Calculated properties

[r2SCAN] MgO₃Pb (01-15) (R-3): surface energy = 1.15 J/m2
[r2SCAN] Co2Al3 (I4/mmm): bulk modulus = 161 GPa
[r2SCAN] AlC₂O₆Tl (R-3): bulk modulus = 72 GPa
[r2SCAN] PSTh (P4/nmm): net magnetic moment = 0.00 μB/atom
[r2SCAN] Li2Ta3N5 (C2/m), (010) surface: work function = 2.71 eV
[r2SCAN] 0D Cs₃I₉Sb₂ (0001): ionization energy = 5.46 eV; vs measured: Cs3I9Sb2 (P-3m1): ionisation energy 5.6 eV (film, photoelectron spectroscopy)
[r2SCAN] ordered CdSnAs₀.₅P₁.₅ (C2): shear modulus = 30 GPa, Young's modulus = 77.5 GPa
[r2SCAN] F₆PbZr (1 1 1) (Cmme): surface energy = 0.40 J/m2
[r2SCAN] vuagnatite (AlCaHO₅Si): density = 3.43 g/cm³, energy above competing phases = -1 meV/atom, cohesive energy = 5.93 eV/atom; vs measured: density 3.42 g/cm³ (vuagnatite, calculated from unit cell, X-ray density)
[optB86b-vdW] SeI2 (P42/mnm) (remark: the crystal is unstable): energy to give off solid I = -0.166 eV per I atom
[r²SCAN+rVV10] CaMgS₂ (R-3m): volume = 20.1 Å³/atom
[r²SCAN+rVV10] Bi8Se3 (R-3m), (01-15) surface: work function = 4.11 eV
[r2SCAN] MoIr7 (Fm-3m): net magnetic moment = 0.00 μB/atom
[r2SCAN] LiScSiO4 (Pnma): calculated band gap = 5.29 eV
[r2SCAN] μ-Fe₇Nb₆ (R-3m): density = 8.37 g/cm³, energy above competing phases = -6 meV/atom, cohesive energy = 5.51 eV/atom, states at Fermi level = 0.80 per eV per atom
[r2SCAN] B₂GaO₆Sc (R-3): volume = 9.3 Å³/atom
[r²SCAN+rVV10] B₂Fe₂Pr (I4/mmm): bulk modulus = 140 GPa
[HSE06] Ca3AlSb3 (Pnma): calculated band gap = 0.81 eV; vs measured: band gap 0.65 eV
[r2SCAN] GaHS₂ (Pna2₁): net magnetic moment = 0.00 μB/atom
[HSE06] LiP₃Si₃ (Pmc2₁): calculated least direct gap = 1.60 eV
[r2SCAN] BeGeN₂ (Pna2₁): net magnetic moment = 0.00 μB/atom
[r2SCAN] CrMgO₄V (0 0 1) (Imma): surface energy = 1.49 J/m2
[r2SCAN] Cr₃NPd (P-4m2): shear modulus = 81 GPa, Young's modulus = 205 GPa
[r2SCAN] layered LiO₂Rh (R-3m): formation energy = -1.43 eV/atom